DFT results

Calculations on MgAl2Ge3 (P2/m) with r2SCAN, for the best-conducting or the mean polarisation yield a lowest plasmon energy ħω_p (highest-conductivity or averaged polarization) of 16.56 eV.
With r2SCAN+rVV10, we obtain for InTe (C2/m) an average volume per atom of 36.7 Å³/atom. When InTe (Fm-3m) is measured, the volume is 29.22 Å³/atom (diffraction).
With Boltzmann transport with scattering in proportion to the density of states (r2SCAN's bands fitted to HSE06's, with spin-orbit coupling), we obtain for MgBi2I2 (R-3m) (temperature: 300, bands: hse06, doping: 19) a Seebeck coefficient at 300 K and an electron concentration of 10¹⁹ cm⁻³ (scattering rate proportional to the DOS) of -140 μV/K and a Seebeck coefficient at 300 K and a hole concentration of 10¹⁹ cm⁻³ (scattering rate proportional to the DOS) of 141 μV/K.
With r2SCAN+rVV10, we obtain for HfNa2Cl6 (P2_12_12_1) a net magnetization of 0.00 μ_B/atom.
With r2SCAN+rVV10, we obtain for RuTiSi (Pnma) a net magnetization of 0.00 μ_B/atom.
Calculations on L12 Ir3Zr (Pm-3m) with linear response in PBEsol yield a λep of 0.40.
Calculations on PdCa2 (P-62m) with DFT (PBEsol) yield a net magnetization of 0.00 μ_B/atom.
With DFT (PBEsol), we obtain for IrPd3Pt4P (Cmcm) (wavelength: 633, thickness: 10) a CIE 1976 colour parameter b* of 4, a CIELAB chroma C*ab of 4, a total solar absorptance of a smooth, flat surface of 29 %, a daylight transmittance at a film thickness of 10 nm of 17 %, a bandwidth of hyperbolic dispersion of 0.00 eV and a polarization contrast in reflectance at 633 nm of 7 points.
With r2SCAN meta-GGA, we obtain for cubic antiperovskite Na3HTe an effective mass of electrons of 0.39 m0.
Calculations on Zr3Ta2Al3B (P63/mcm) with a learned potential, Reuss's bound at 300 K, on a structure that the potential relaxed and DFT didn't yield a bulk modulus in the Reuss approximation at 300 K computed with a machine-learned force field of 139.6 GPa.
Calculations on PtTaSi (Pnma) with DFT (PBEsol) yield a PBEsol orientation-averaged coefficient of linear thermal expansion α at 300 K in the full quasiharmonic approximation of 8.7 ppm/°C, a degree of compensation of positive thermal expansion by NTE modes at T = 300 K, calculated with PBEsol of 0.0 % and a mismatch between the PBEsol mean linear thermal expansion coefficient over 300–1000 K and 8 × 10⁻⁶ K⁻¹ of 0.8 ppm/°C.
Calculations on TaLiB4 (P6/mmm) with linear response in PBEsol yield a λep of 0.19.
Calculations on SnRbP (P6_3mc) with r2SCAN+rVV10 yield an average volume per atom of 30.9 Å³/atom.
Calculations on AlInAg2Te4 (I-4) with r2SCAN meta-GGA yield a high-frequency dielectric constant ε∞ (r2SCAN) of 8.54.
Calculations on Cd2Pd2K (I4/mmm) with r2SCAN meta-GGA yield an average volume per atom of 23.3 Å³/atom.
With r2SCAN meta-GGA, we obtain for Heusler Ni2NbGa (Fm-3m) an average volume per atom of 13.1 Å³/atom.